Task: estimate the DFT-PBEsol result for CoCuGe₂ (#31) (ε_biax = -1% in the (100) plane).
Answer: electronic density of states near the Fermi level (within about 0.2 eV) 0.390 states/eV per atom, total energy per atom referenced to zero strain 1.252 meV/atom and mean in-plane normal stress in the tension-positive convention -1.320 GPa

Task: estimate the DFT-PBE result for Ba₃MgP₂O (#123).
Answer: cell volume per atom 32.9 Å³/atom

Task: estimate the DFT-PBE result for Hf₂MoN₃ (#164).
Answer: cell volume per atom 11.2 Å³/atom

Q: What does DFT-PBEsol give for K2MnF4 (I4/mmm) (+1% biaxial strain in the (001) plane, other dimensions held)?
A: The magnetic moment is 0.00 Bohr magnetons per atom.

Q: What does MACE-MPA-0 (machine-learned potential) give for GaAl₂N₃ (#8) (ordered Cm structure with 44% unlike-atom pairs)?
A: The cell volume per atom is 11.0 Å³/atom.

Task: estimate the DFT-PBE result for InBAs₂ (#115) (ε_biax = +1.5% in the (001) plane) (remark: without LO-TO splitting).
Answer: ω_max(Γ) 549 cm-1

Task: estimate the PBE+D3(BJ) result for TaPtAs₂Br₂ (#6) (uniaxial strain ∥ [010]: +1%).
Answer: cell length a 5.892 Å, length of lattice vector b 3.293 Å, lattice parameter c 7.463 Å, ρ_calc 8.467 g/cm^3, mean nearest-neighbour (NN) spacing 2.581 Å and shortest Ta–X distance (X in the first shell) 2.612 Å

Task: estimate the PW91 result for Mg₂ZrTiO₆ (#25).
Answer: conduction-band effective mass 0.49 mₑ

Q: What does PET-OMat-S (machine-learned potential) give for Mn₂NiAuSb₂ (#160) (external pressure of 8 GPa)?
A: The cell volume per atom is 18.2 Å³/atom.

Task: estimate the DFT-PBEsol result for SrHfSb2Se2 (P4mm).
Answer: ρ_calc 7.383 g/cm^3, mean nearest-neighbour (NN) spacing 2.850 Å, cell length a 4.089 Å, lattice parameter c 8.981 Å and average first-shell bond length around the Se site 3.303 Å

Q: What does PET-MAD-S 1.6 (machine-learned potential) give for BaAg₂TiSe₄ (#23) (ε_biax = -3% in the (010) plane)?
A: The cell volume per atom is 26.5 Å³/atom.

Task: estimate the DFT-PBE result for Sr₂CaO₃ (#164) (+2.4% biaxial strain in (0001), no Poisson relaxation).
Answer: total energy per atom referenced to zero strain 11.77 meV/atom and mean in-plane normal stress in the tension-positive convention 4.744 GPa

Q: What does DFT (r2SCAN) give for ordered Zr₀.₂₅Ti₀.₇₅O₂ (#21) (ε_biax = +2.4% in the (010) plane) (remark: doubtful)?
A: The hole effective mass (harmonic mean over directions) is 2.089 mₑ.

Q: What does DFT (LDA) give for Cd₂Sb₂Te₅ (#164)?
A: The ΔEf is -0.18 eV per atom.

Q: What does DFT (LDA) give for K2TaNbO6 (Fm-3m) (at 2.5 GPa)?
A: The cell volume per atom is 12.3 Å³/atom.

Task: estimate the DFT-PBE result for Fe₃Pt₂Co₃ (#115) (ε_biax = +0.5% in the (001) plane).
Answer: electronic density of states near the Fermi level (within about 0.2 eV) 0.986 states/eV per atom, spin polarisation near the Fermi level -61.81 %, highest spin moment of any atom 2.797 μ_B, total energy per atom referenced to zero strain 0.362 meV/atom and mean in-plane normal stress in the tension-positive convention 1.126 GPa

Q: What does DFT-PBEsol give for alpha-Ti (P63/mmc) (+1.6% biaxial strain in the (0001) plane)?
A: The electronic density of states near the Fermi level (within about 0.2 eV) is 1.079 states/eV per atom, the average Fermi velocity is 2.707 10⁵ m/s, the total energy per atom referenced to zero strain is 3.907 meV/atom and the mean in-plane normal stress in the tension-positive convention is 3.105 GPa.

Q: What does DFT-PBE give for Ni₄AgCuSn₂ (#123) (ε_biax = -2% in the (100) plane)?
A: The lattice parameter c is 6.228 Å, the ρ_calc is 9.641 g/cm^3, the mean nearest-neighbour (NN) spacing is 2.565 Å, the shortest Ni–X distance (X in the first shell) is 2.538 Å, the maximum first-shell bond length around nickel is 3.288 Å and the out-of-plane strain normal to (100) is 1.868 %.

Q: What does DFT-PBE give for Ba2SrTi3O9 (Pmm2) (+2% uniaxial strain along [010], other dimensions held) (remark: doubtful)?
A: The total energy per atom referenced to zero strain is 4.049 meV/atom.

Task: estimate the DFT-PBE result for In₅GaSb₆ (#12) (external pressure of 2 GPa) (remark: doubtful).
Answer: electronic density of states near the Fermi level (within about 0.4 eV) 0.531 states/eV per atom

Q: What does HSEsol give for ScPb₂TaO₆ (#25) (+2% strain along the [001] axis, no transverse cell relaxation)?
A: The computed direct gap Eg,dir is 3.726 eV.

Task: estimate the DFT-PBEsol result for LaH₂F (#191) (remark: without LO-TO splitting).
Answer: ω_max(Γ) 1117 cm-1

Q: What does DFT (r2SCAN) give for SnGe₂SiO₈ (#65)?
A: The cell volume per atom is 9.6 Å³/atom.

Task: estimate the PBE+D3(BJ) result for CdI2-type SnSe₂ (uniaxial strain ∥ [11̄00]: -0.75%).
Answer: cell length a 3.821 Å, lattice parameter c 6.028 Å, ρ_calc 6.000 g/cm^3, mean nearest-neighbour (NN) spacing 2.722 Å, shortest Se–X distance (X in the first shell) 2.722 Å and maximum first-shell bond length around selenium 2.731 Å
In experiments on unstrained SnSe2 (hexagonal layered, P-3m1), a = 3.81, c = 6.133 Å (powder X-ray diffraction). In experiments on unstrained SnSe2 (trigonal, P-3m1), the density is 6.01 g/cm³.